DFT results

Calculations on Sn2Sb2Te5 in P-3m1 with HSE06+D3 yield a volume of 30.2 Å³/atom.
With r²SCAN+rVV10, we obtain for L12 AgAu3 in Pm-3m a volume of 17.1 Å³/atom.
Measurements on Re3B (Cmcm) find a volume of 12.21 Å³/atom (diffraction). Calculations on Re3B in C2/m (spin-unpolarized) with r2SCAN yield a volume of 12.3 Å³/atom.
With r²SCAN+rVV10, we obtain for Zn3In2Se6 in R3 a volume of 25.3 Å³/atom.
Calculations on Zr5Ge3B in P63/mcm with r2SCAN yield a volume of 18.0 Å³/atom.
Calculations on AgIr7N16 in P1 with r2SCAN yield a volume of 9.4 Å³/atom.
With r2SCAN, we obtain for MnSn8Ge15O48 in P1 a volume of 13.3 Å³/atom.
Calculations on Y3MoO7 in C2221 with r²SCAN+U yield a volume of 13.1 Å³/atom.
With r2SCAN, we obtain for Fe2CoB2 in P4/mbm a volume of 8.7 Å³/atom.
With r2SCAN, we obtain for K2MgZnF6 in Fm-3m a volume of 12.9 Å³/atom.
With r2SCAN, we obtain for La2AgIn3 in P3m1 a volume of 27.9 Å³/atom.
Calculations on LiCd2InS4 in Pmn21 with r2SCAN yield a volume of 24.1 Å³/atom.